{"formula": "W2Mo2S7Te", "sg": "Pm", "xc": "HSE06+D3(BJ)", "calculated widest gap near the Fermi level [eV]": 1.090, "calculated gap between filled and empty levels [eV]": 1.090}
{"formula": "InGa3Se4", "sg": "Pmm2", "case": "P substituting for Se (site 2 of 4), 1 in 16", "xc": "HSE06+D3(BJ)", "remark": "doubtful: the moment doesn't fit the electron count, so bands are partly filled on this k-mesh", "calculated widest gap near the Fermi level [eV]": 1.021, "calculated gap between filled and empty levels [eV]": 0.000, "net spin moment of the cell [μB]": 0.500, "largest spin moment on one atom [μB]": 0.138}
{"formula": "ordered CdS0.5Se0.5", "sg": "Pmm2", "case": "V(S)^{×} (site 2 of 2), 24-atom host supercell", "xc": "EV93", "calculated widest gap near the Fermi level [eV]": 1.510, "calculated gap between filled and empty levels [eV]": 1.510}
{"formula": "In3Ga4P6As", "sg": "Imm2", "case": "S(P) (site 3 of 6), 1 out of 12", "xc": "TM", "calculated widest gap near the Fermi level [eV]": 0.811, "calculated gap between filled and empty levels [eV]": 0.000}
{"formula": "Ruddlesden-Popper Sr2TiO4", "sg": "I4/mmm", "xc": "hybrid DFT (HSE06)", "calculated widest gap near the Fermi level [eV]": 3.565, "calculated gap between filled and empty levels [eV]": 3.565, "lab value": "band gap = 3.52 eV (powder, 295 K, diffuse reflectance)"}
{"formula": "MgAgP (magnesium silver phosphide)", "sg": "F-43m", "case": "V(Mg)^{×}, 24-atom host supercell", "xc": "hybrid DFT (HSE06)", "calculated widest gap near the Fermi level [eV]": 0.646, "calculated gap between filled and empty levels [eV]": 0.000}
{"formula": "Cu2HgSiSTe3", "sg": "Cm", "case": "In(Hg), 1 out of 4", "xc": "hybrid DFT (HSE06)", "calculated widest gap near the Fermi level [eV]": 0.340, "calculated gap between filled and empty levels [eV]": 0.000}
{"formula": "ZnInGaSe3Te", "sg": "P1", "case": "Zn(i)^{×}, 35-atom host supercell", "xc": "hybrid DFT (HSE06)", "calculated widest gap near the Fermi level [eV]": 1.708, "calculated gap between filled and empty levels [eV]": 0.000}